First-principles data

magnesium thioaluminate in No. 111
functional: GW (G0W0@PBE)
calculated bandgap: 4.5 eV
measured: MgAl2S4 (Pnma): band gap 4.33 eV (single crystal, 13 K, optical absorption)

ordered Cd<sub>0.5</sub>Zn<sub>0.5</sub>S in No. 160, ε_[0001] = -0.8%, uniaxial
functional: Stillinger-Weber (force field)
volume per atom: 22 Å³ per atom

Ta3PtB4 in Pmmm
functional: r2SCAN
density ρ: 14.77 g/cm^3
mean distance to the closest neighbouring atom: 2.094 angstrom
a-axis lattice constant: 3.121 angstrom
lattice constant b: 3.375 angstrom
c lattice constant: 8.341 angstrom
mean first-shell distance at the Ta site: 2.432 angstrom

LaPtAuIn in No. 160
functional: PBEsol
lowest optical phonon frequency at Γ (imaginary shown as negative): 46.67 cm^-1

Li<sub>7</sub>P in No. 225
functional: PBEsol
bulk modulus K: 22 GPa

CsLi<sub>2</sub>Bi in No. 59
functional: WC
volume per atom: 33 Å³ per atom

monoclinic Pd4InGaAl4 in C2/m, No. 12
functional: HSE12s
density of states N(E) averaged over approximately E<sub>F</sub> ± 0.4 eV: 0.224 states/eV per atom

InGa<sub>2</sub>AlSb<sub>3</sub>As in No. 1
functional: MACE-MPA-0 (machine-learned potential)
formation enthalpy: -0.2 eV per atom

Ga<sub>2</sub>SeTe<sub>2</sub> in No. 44, ε<sub>biax</sub> = +2% in the (001) plane
functional: LAK
calculated lowest direct bandgap: 1.621 eV
measured: unstrained Ga2SeTe2 (defect zincblende, vacancies without long-range order, F-43m): band gap 1.27 eV (optical transmission and reflectance)

BeCuSn<sub>2</sub>As<sub>4</sub> in No. 121
functional: r2SCAN
density of states N(E) averaged over approximately E<sub>F</sub> ± 0.2 eV: 0.480 states/eV per atom

YCa<sub>2</sub>SbO<sub>6</sub> in No. 146
functional: PBEsol
low-frequency dielectric constant: 14

Ga<sub>5</sub>Al<sub>3</sub>N<sub>7</sub>P in No. 156
functional: LAK
remark: doubtful: it includes the strain energy of another functional's geometry
formation enthalpy: -0.8 eV per atom

Ir<sub>3</sub>ZnGa<sub>2</sub> in No. 123
functional: PBEsol
remark: without LO-TO splitting
highest optical phonon frequency at Γ: 257 cm^-1

Nb<sub>3</sub>WO<sub>8</sub> in No. 221, ε_[111] = +2.4%, uniaxial
functional: r2SCAN
a-axis lattice constant: 4.964 angstrom
density ρ: 8.025 g/cm^3
mean distance to the closest neighbouring atom: 2.116 angstrom
minimum first-shell coordination distance d<sub>min</sub> of W: 2.099 angstrom
longest W bond length in the first coordination shell: 2.124 angstrom
mean ε<sub>trans</sub>: -0.956 %

Hf2TaN in Cmmm
functional: HSE06
volume per atom: 16 Å³ per atom

D022 TaPd3 in I4/mmm, +3% biaxial strain in the (001) plane
functional: CHGNet 0.3.0 (machine-learned potential)
strain energy per atom: 8.574 meV per atom
mean in-plane normal stress in the tension-positive convention: 2.974 GPa